Crystal  Space group  Case  observed  Method  Volume [Å³ per atom]
rhombohedral ScY<sub>2</sub>AlO<sub>6</sub>  R3, no. 146  -  -  SevenNet-l3i5 (machine-learned potential)  12
K2NaCrF6  Fm-3m  -  volume 14.17 Å³/atom (293 K, diffraction)  MACE-MPA-0 (machine-learned potential)  15
monoclinic TaWS<sub>2</sub>Te<sub>2</sub>  Cm, no. 8  +2% axial strain in the [010] direction  -  rev-vdW-DF2  22
orthorhombic AlB<sub>3</sub>N<sub>4</sub>  Imm2, no. 44  at a pressure of 1.5 GPa  -  GFN1-xTB (tight binding)  10